DFT results

In2MgGeO6 (#187) | PBE | formation energy per atom -1.68 eV/atom
WZrHfC (#187) | r²SCAN | formation energy per atom -0.26 eV/atom
HfZrC2 (P4/mmm), -2.4% uniaxial strain along [001] | PBEsol | unit-cell parameter a 3.294 Å | unit-cell edge length c 4.527 Å | crystallographic density Dx 9.930 g/cc | average nearest-neighbor distance ⟨dNN⟩ 2.264 Å | shortest Zr–neighbor distance in the first coordination shell 2.264 Å | largest Zr–ligand distance in the first coordination shell 2.329 Å
Mg2SSe (#115), ε_[110] = -1%, uniaxial | PBEsol | unit-cell parameter a 4.086 Å | unit-cell edge length c 5.808 Å | crystallographic density Dx 2.734 g/cc | average nearest-neighbor distance ⟨dNN⟩ 2.485 Å | shortest S–neighbor distance in the first coordination shell 2.463 Å | largest S–ligand distance in the first coordination shell 2.463 Å
Ti3Pd4NiSi8 (Pm), -1.5% uniaxial strain along [100] | PET-OMat-S (machine-learned potential) | volume 14.6 Å3/atom
CSiO4 (#187) | LDA | conduction-band effective mass 0.70 mₑ
quartz-type AlAsO4 | SevenNet-l3i5+D3(BJ) (machine-learned potential) | volume 13.7 Å3/atom [experiment: volume = 13.66 Å³/atom (diffraction)]
MnVAsP (P3m1), at 1.5 GPa | PBEsol | volume 13.4 Å3/atom
AlCo4Ge (#187) | PW91 | near-Fermi-level density of states (DOS, window half-width ≈ 0.2 eV) 1.604 states/eV per atom | spin polarization P close to the Fermi level -62.04 % | maximum spin magnetic moment on a single atom 1.041 Bohr magnetons
Co3Ge2Se2 (#166), ε_[0001] = -1.2%, uniaxial | PBEsol | unit-cell parameter a 5.160 Å | unit-cell edge length c 12.92 Å | crystallographic density Dx 8.030 g/cc | average nearest-neighbor distance ⟨dNN⟩ 2.339 Å | shortest Co–neighbor distance in the first coordination shell 2.235 Å | largest Co–ligand distance in the first coordination shell 2.235 Å
Li8GeO6 (P63cm), +1% uniaxial strain along [1-100], other dimensions held | PBEsol | hole effective mass (harmonic mean over directions) 2.210 mₑ | E_strain 0.396 meV per atom | tension-positive uniaxial stress 1.408 GPa
Mo2SSe2Te (#156), +6.75% shear, axes [11-20] and [0001] | MACE-MPA-0+D3(BJ) (machine-learned potential) | E_strain 1.506 meV per atom | shear stress 0.252 GPa
hexagonal LaCl3 (#176), 2 GPa | r²SCAN | unit-cell parameter a 7.354 Å | unit-cell edge length c 4.356 Å | crystallographic density Dx 3.993 g/cc | average nearest-neighbor distance ⟨dNN⟩ 2.918 Å | shortest Cl–neighbor distance in the first coordination shell 2.918 Å | largest Cl–ligand distance in the first coordination shell 2.936 Å [experiment: LaCl3 (P63/m) at ambient pressure: density = 3.84 g/cm³ (anhydrous, given as relative density); LaCl3 (Y(OH)3 type, P63/m) at ambient pressure: a = 7.48, c = 4.38 Å]
GaTe (#194), in the GaSe lattice | PBE+D4 | near-Fermi-level density of states (DOS, window half-width ≈ 0.2 eV) 0.051 states/eV per atom
Cr2MoSi6 (#21) | PBEsol | computed lowest direct band-gap energy E_dir 0.422 eV
Ge2Bi2Te5 (R3m) | rev-vdW-DF2 | computed band gap Eg 0.21 eV